DFT results

DFT (r2SCAN) run on Li8CdTl3 (Cm) finished: volume = 18.8 Å³ per atom
DFT (r2SCAN) run on Gd2Co3Zn14 (R-3m, #166) finished: volume = 15.0 Å³ per atom
DFT (r2SCAN) run on Zr4V4Ni3Ru (Amm2) finished: volume = 15.5 Å³ per atom
DFT (r2SCAN) run on ScCu2Zn2 (P2_1/m, #11) finished: volume = 15.3 Å³ per atom
DFT (r2SCAN) run on Co2Ni5Rh4 (C2/m, #12) finished: volume = 12.0 Å³ per atom
r²SCAN+U+rVV10 run on SnVBr4 (P2/m, #10) finished: volume = 29.7 Å³ per atom
r²SCAN+U run on yttrium orthochromite (YCrO3) (R-3c, #167) finished: volume = 10.9 Å³ per atom
DFT (r2SCAN) run on PdAu5Sn8 (I-4, #82) finished: volume = 23.0 Å³ per atom
DFT (r2SCAN) run on Y4Co3Al16 (P4/mmm, #123) finished: volume = 17.4 Å³ per atom
DFT (r2SCAN) run on LaMgCoGa2 (P4/mmm, #123) finished: volume = 20.0 Å³ per atom
r²SCAN+rVV10 run on Ra2CuO2Cl (R-3m, #166) finished: volume = 26.7 Å³ per atom
DFT (r2SCAN) run on Pd3Ag2 (R-3m, #166) finished: volume = 15.8 Å³ per atom
r²SCAN+rVV10 run on OsOCl3 (P4_2/mnm, #136) finished: volume = 20.6 Å³ per atom
DFT (r2SCAN) run on Ni2Pt (Pnma, #62) finished: volume = 12.3 Å³ per atom
DFT (r2SCAN) run on Au4Zn3Ga (I4/mmm, #139) finished: volume = 15.9 Å³ per atom
DFT (r2SCAN) run on Ca5In3 (P-62m, #189) finished: volume = 30.2 Å³ per atom
DFT (r2SCAN) run on Na3PaNp2S6 (C2/m, #12) finished: volume = 23.7 Å³ per atom
DFT (r2SCAN) run on Hf2BSb (P6_3/mmc, #194) finished: volume = 18.4 Å³ per atom
DFT (r2SCAN) run on Zr3NiO (Cmcm, #63) finished: volume = 16.0 Å³ per atom
DFT (r2SCAN) run on NaLiMgCl4 (Imma, #74) finished: volume = 22.1 Å³ per atom
DFT (r2SCAN) run on CaHoCuSe2S (Cmcm, #63) finished: volume = 21.8 Å³ per atom
DFT (r2SCAN) run on CaLaNi2As2 (P-3m1, #164) finished: volume = 19.9 Å³ per atom
DFT (r2SCAN) run on Sr2InSn2 (P4/mnc, #128) finished: volume = 32.3 Å³ per atom
r²SCAN+U run on CaNiNpO6 (C2/c) finished: volume = 13.2 Å³ per atom
DFT (r2SCAN) run on Sc6RhGa5 (Cmmm, #65) finished: volume = 18.3 Å³ per atom
DFT (r2SCAN) run on CaCu2Sn2 (C2/m, #12) finished: volume = 21.1 Å³ per atom
r²SCAN+rVV10 run on Hg2GaCl (P2_1/m, #11) finished: volume = 25.1 Å³ per atom
DFT (r2SCAN) run on NaCa2AtO6 (P2_1/c, #14) finished: volume = 13.5 Å³ per atom
DFT (r2SCAN) run on MgZrTi2N (P4/mmm, #123) finished: volume = 15.9 Å³ per atom
DFT (r2SCAN) run on Pt6AlGe (P4/mmm, #123) finished: volume = 14.9 Å³ per atom
DFT (r2SCAN) run on Mg2Pt5Ge (Pbam, #55) finished: volume = 15.0 Å³ per atom
r²SCAN+rVV10 run on Ba(OH)2·3H2O (Pnma) finished: volume = 8.8 Å³ per atom [observed: volume 9.28 Å³/atom (diffraction)]